Computed values

Ge3Sn (space group P-3m1) (+0.8% (0001) biaxial strain) was studied in SevenNet-l3i5 (machine-learned potential), where its volume equals 27 Å3/atom. Within LDA, InGa3Se3S (space group P3m1) (+1% [0001] uniaxial strain) is found to have a volume of 24 Å3/atom. Experimentally, SiC (F-43m) has a volume of 10.35 Å³/atom (diffraction). Within vdW-DF-cx, β-SiC is found to have a volume of 11 Å3/atom. Measurements on Ge (Fd-3m) find a volume of 22.64 Å³/atom (298 K, diffraction). Within LDA, Ge is found to have a volume of 22 Å3/atom. NaLiLa2Ti4O12 (space group P1) was studied in PBEsol, where its volume equals 11 Å3/atom. Within PBE, the molybdenum tin sulfide MoSn3S8 (space group R-3m) (-1.2% (11-20) biaxial strain) is found to have a volume of 24 Å3/atom. Within PBE, Pb2CdS2Se (space group P3m1) is found to have a volume of 26 Å3/atom. Within PET-OMAD-S (machine-learned potential), MgCd3Zn3Se7 (space group R3m) is found to have a volume of 25 Å3/atom.